DFT results

Crystal & Space group & Case & Method & Remark & Volume [Å³ per atom] & measured \\
\hline
Ga3AlPN3 & Pm & -1.6% uniaxial strain along [100] & HSE & - & 13 & - \\
Rb4AgH5 & R-3m & - & GGA-PBEsol & - & 21 & - \\
tetragonal Mg$_2$ZnSeTe$_2$ & I$\bar{4}$m2 & - & HISS & - & 29 & - \\
trigonal potassium zirconium fluoride K$_2$ZrF$_6$ & P$\bar{3}$1m & - & r2SCAN+D3(BJ)-ATM & - & 18 & K2ZrF6 (Cmcm): volume 14.46 Å³/atom (diffraction) \\
Cu2HgPbSSe3 & Cm & - & r²SCAN & - & 25 & - \\
α-Ti & P6$_3$/mmc & under biaxial strain of +1.5% in the (10$\bar{1}$0) plane & MS1 & - & 18 & unstrained Ti (P63/mmc): volume 17.66 Å³/atom (diffraction) \\
trigonal zinc sulfide ZnS & P3m1 & under biaxial strain of -1% in the (10$\bar{1}$0) plane & Stillinger-Weber (force field) & - & 20 & unstrained ZnS (4-layer polytype, P63mc): volume 19.81 Å³/atom (diffraction) \\
monoclinic Cs$_2$KRbAu$_2$P$_2$ & Pm & - & AM05 & - & 32 & - \\
MoPd3 & R-3m & - & EAM (force field) & - & 15 & - \\
ScVO4 & P2/c & -1.6% uniaxial strain along [010] & GGA-PBEsol & - & 10 & unstrained ScVO4 (I41/amd): volume 11.79 Å³/atom (296 K, diffraction) \\
monoclinic potassium gallium indium oxide K$_2$GaInO$_4$ & P2/m & - & MACE-MPA-0 (machine-learned potential) & - & 14 & - \\
triclinic CuAgZnSiSTe$_3$ & P1 & under biaxial strain of -0.8% in the (001) plane & MACE-MPA-0 (machine-learned potential) & - & 27 & - \\
rhombohedral Ti-Nb-Cu-Al compound TiNbCuAl$_3$ & R3m & - & LDA & - & 14 & - \\
tetragonal AgInSe$_2$ & - & -1.5% [110] uniaxial strain & GAM & - & 31 & unstrained AgInSe2 (I-42d): volume 27.27 Å³/atom (diffraction) \\
antiperovskite Mn4N & Pm-3m & +0.5% uniaxial strain along [001] & r2SCAN+rVV10 & - & 13 & unstrained Mn4N (Pm-3m): volume 11.57 Å³/atom (diffraction) \\
tetragonal AgCdPO$_4$ & I$\bar{4}$ & - & MACE-MPA-0+D3(BJ) (machine-learned potential) & - & 16 & - \\
triclinic CaMnBr$_5$Cl & P1 & - & r2SCAN+rVV10 & - & 29 & - \\
L12 TiCo$_3$ & Pm$\bar{3}$m & under biaxial strain of -3.6% in the (111) plane & r²SCAN & doubtful & 11 & unstrained TiCo3 (Pm-3m): volume 11.38 Å³/atom (diffraction) \\
monoclinic CaHfGeO$_5$ & C2/c & - & GGA-PBEsol & - & 13 & - \\
tetragonal Cs$_2$GeCl$_4$Br$_2$ & I4/mmm & - & GGA-PBEsol & - & 31 & - \\
Heusler YPd$_2$Sn & - & - & r²SCAN & - & 19 & volume 18.81 Å³/atom (diffraction) \\
lithium niobate-type MgTiO$_3$ & - & +1% [11$\bar{2}$0] uniaxial strain & PET-OMat-S (machine-learned potential) & - & 11 & unstrained MgTiO3 (R-3): volume 10.26 Å³/atom (diffraction) \\
orthorhombic Sm$_2$Ag$_2$ZnHgGa$_4$ & C222 & - & PET-OMat-S (machine-learned potential) & - & 21 & - \\
CaGeIn4S8 & R3m & - & HSE & - & 24 & - \\